DFT results

Task: estimate the rVV10 result for Ta2PdS6 (C2/m) (+1.5% biaxial strain in the (001) plane, other dimensions held).
Answer: calculated band gap 0.00 eV
In the lab, Ta2PdS6 (C2/m) shows a band gap of 0.82 eV (nanostructure, 3 layers).

Q: What does HISS give for NiRuAuSi₃ (Pm, No. 6)?
A: The calculated band gap is 0.00 eV.

Task: estimate the PBEsol+DMFT result for MnAu₂GeSe₄ (I-42m, No. 121).
Answer: calculated band gap 0.00 eV

Q: What does DD-RSH-CAM give for ordered Mg₀.₂₅Hg₀.₅Zn₀.₂₅Te (P-4m2, No. 115) (-0.5% strain applied along the [001] axis)?
A: The calculated band gap is 1.32 eV.

Q: What does r2SCAN+rVV10 give for L10 PtNi (shear strain of +4.5% between the [001] and [100] directions)?
A: The calculated band gap is 0.00 eV.
In experiments on unstrained Pt0.5Ni0.5 (alloy, disordered fcc, Fm-3m), the band gap is 0 eV (a metal, no gap).

Q: What does DD-r2SCANH give for MnRb₃O₄ (I-42m, No. 121) (pressure: 2 GPa)?
A: The calculated band gap is 5.60 eV.

Task: estimate the GGA-PBEsol result for MgK2SnS4 (P-42m) (on the lattice of MgAg2SnS4).
Answer: calculated band gap 1.52 eV

Q: What does GGA-PBEsol give for Ni₃Pt₄Os (I4/mmm, No. 139)?
A: The calculated band gap is 0.00 eV.

Q: What does HSE06 hybrid DFT give for CaOF (C2/m, No. 12) (+2.4% (001) biaxial strain)?
A: The calculated band gap is 5.75 eV.

Q: What does WC give for Sc₄CPb₂ (I4/mmm, No. 139)?
A: The calculated band gap is 0.00 eV.

Task: estimate the HSE06 hybrid DFT result for ordered Hf₀.₅Ti₀.₅GeO₄ (I-4, No. 82) (+1.6% (001) biaxial strain).
Answer: calculated band gap 4.06 eV

Task: estimate the HISS result for Y₂La₄Ge₃Se₃ (C2/m, No. 12).
Answer: calculated band gap 0.00 eV